[CHGNet 0.3.0 (machine-learned potential)] C16 Zr₂Ni, (100) plane strained biaxially by -1.5%: energy relative to the unstrained structure = 1.186 meV atom⁻¹, direction-averaged in-plane stress σip (positive for tension) = -0.630 GPa
[LDA] AuGaS₂ (No. 164): calculated bandgap = 0.0 eV
[GGA-PBEsol] Ag₆GaSb (No. 25): electronic DOS in a window of about ±0.2 eV centered on the Fermi energy = 0.260 states/eV per atom
[MACE-MPA-0 (machine-learned potential)] LiAg2Al (P4/mmm), +0.5% biaxial strain in the (001) plane (remark: without LO-TO splitting): highest phonon wavenumber at q = 0 (without LO–TO splitting) = 330 cm⁻¹
[GGA-PBE] YSc₂Al₂P₅ (No. 160): calculated bandgap = 0.0 eV
[GGA-PBEsol] Sn₄GeSeTe₄ (No. 160), (0001) plane strained biaxially by +2.4%: lattice parameter a = 4.442 Å, c = 52.25 Å, mass density = 6.344 g cm⁻³, mean nearest-neighbour distance = 3.026 Å, minimum first-shell coordination distance d_min of Ge = 2.956 Å, d_max from Ge to its first coordination shell = 2.992 Å
[GGA-PBE] Cu₂H₂OS (No. 6), [010] axis strained uniaxially by -1.6%: energy relative to the unstrained structure = 0.491 meV atom⁻¹, uniaxial stress (+ tensile, − compressive) = -0.783 GPa
[r2SCAN+rVV10] InGe2SbTe5 (P3m1): atomic volume = 29 Å3/atom
[PBE+U] Ba₃SrCrO₆ (No. 15): lattice parameter a = 10.07 Å, b = 10.26 Å, c = 7.186 Å, interaxial angle β in the conventional cell = 91.80 °
[PW91] zincblende gallium(III) antimonide (No. 216): atomic volume = 30 Å3/atom
[rVV10] PbZnO₂ (No. 11): calculated bandgap = 1.6 eV
[SevenNet-0 (machine-learned potential)] SnSiO₄ (No. 9): atomic volume = 22 Å3/atom
[r²SCAN] MnPTe₃ (No. 5): maximum local spin moment = 3.340 μ_B
[GGA-PBE] Co3IrCr3C7 (Cmcm): maximum local spin moment = 1.560 μ_B
[SevenNet-l3i5 (machine-learned potential)] bcc iridium: atomic volume = 15 Å3/atom; vs lab value: Ir (Fm-3m): volume 14.15 Å³/atom (diffraction)
[GGA-PBEsol] TiSiC₂ (No. 160), (0001) plane strained biaxially by -1%: lowest zone-center optical phonon frequency (negative if imaginary) = 158.7 cm⁻¹, relative permittivity εr (electronic contribution, averaged over directions) = 13.42, static refractive index n(0) averaged over directions = 3.663
[HSE06@PBE] GeSi₅N₈ (No. 82), +1.5% uniaxial deformation along [110], cell otherwise fixed: calculated smallest direct gap = 5.345 eV
[HSE06@PBE] HfSSe (No. 164): calculated smallest direct gap = 1.905 eV
[r²SCAN] W₃TiSi₅ (No. 8): Ti-site bond length averaged over the 4 nearest neighbours = 2.533 Å
[GGA-PBE] InGa₅N₆ (No. 8): hole effective mass mh* harmonically averaged over directions = 0.367 m_0
[HSE06@PBE] RbInSiO₄ (No. 173): calculated bandgap = 4.5 eV
[revPBE] NbRu2Al (P4/mmm): ΔHf = -0.6 eV/atom
[r²SCAN] V₃CN₂ (No. 12): electronic DOS in a window of about ±0.4 eV centered on the Fermi energy = 0.719 states/eV per atom
[LDA] BaGeO3 (P63mc) (remark: doubtful: it includes the strain energy of another functional's geometry): ΔHf = -2.5 eV/atom
[GGA-PBEsol] BiSbS₃, 2D sheet (remark: doubtful): electron affinity χ = 5.3 eV
[GGA-PBEsol] BaSrHf₂O₆ (No. 123): ΔHf = -3.4 eV/atom
[PBEsol+D3] magnesium carbonate (No. 62) (remark: doubtful): hole effective mass mh* harmonically averaged over directions = 4.787 m_0
[vdW-DF] Co₃GeSi₂ (No. 65), (010) plane strained biaxially by -2%: electronic DOS in a window of about ±0.2 eV centered on the Fermi energy = 0.813 states/eV per atom, spin polarization ratio near the Fermi energy = -29.18 %, maximum local spin moment = 0.364 μ_B
[BLYP] Ru₃RhCo₂Al₆ (No. 65), +1.6% biaxial (001) strain at constant perpendicular cell length: electronic DOS in a window of about ±0.4 eV centered on the Fermi energy = 0.596 states/eV per atom
[MACE-MPA-0 (machine-learned potential)] cubic LaTiO3 (Pm-3m): atomic volume = 12 Å3/atom; vs lab value: volume 12.05 Å³/atom (diffraction)
[mBJ] ditantalum pentoxide (No. 25): calculated bandgap = 3.4 eV; vs lab value: Ta2O5 (Amm2): band gap 4.0 eV (powder, diffuse reflectance)
[GGA-PBEsol] w-boron monoarsenide (remark: without LO-TO splitting): highest phonon wavenumber at q = 0 (without LO–TO splitting) = 701 cm⁻¹; vs lab value: BAs (zinc blende, F-43m): highest zone-centre phonon 698 cm⁻¹ (single crystal, 294 K, Raman spectroscopy)